Computed values

* Sc2AlIn3N6 [P1]: MACE-MPA-0 (machine-learned potential) polycrystalline shear modulus in the Voigt-Reuss-Hill approximation 50.30 GPa, VRH-averaged elastic modulus E 132.8 GPa, maximum phonon frequency at Γ (simulation cell) 585.0 cm⁻¹, ΔE_mix vs. Cc ScIn2N3 and Cc ScAl2N3 18.94 meV per atom, ν (Hill average) 0.320, aggregate compressional wave velocity VP 6.056 km s⁻¹
* GeSn3O8 [Immm]: HSE06@PBE computed maximum gap around the Fermi energy 2.790 eV, computed ε(lowest unoccupied) − ε(highest occupied) 2.790 eV
* As2Se3 [C2/m, no. 12]: PBE+D3(BJ) V/N 22.8 Å³/atom; vs expt.: volume 23.13 Å³/atom (diffraction)
* titanium nickel germanide Ti6Ni16Ge7 [Fm-3m, no. 225], hafnium atom occupying a titanium lattice site (Hf_Ti), 1 in every 6 substituted: PET-OMat-S (machine-learned potential) substitution energy -0.44 eV
* rock-salt ZrN [Fm-3m], (110) surface, 9.7 Å film: WC electronic density of states near the Fermi level (within about 0.2 eV) 0.343 states/eV per atom
* Mg2ZnO3 [P-3m1], (10-10) surface, 5.2 Å film: HSE06 computed smallest direct gap 2.724 eV
* cesium chromium sulfide CsCrS2 [R-3m, no. 166], (11-20)-oriented surface, slab thickness = 7.3 Å: LDA electron affinity (EA) 2.56 eV
* MnFe3 [P-6m2]: MEAM (force field) V/N 11.9 Å³/atom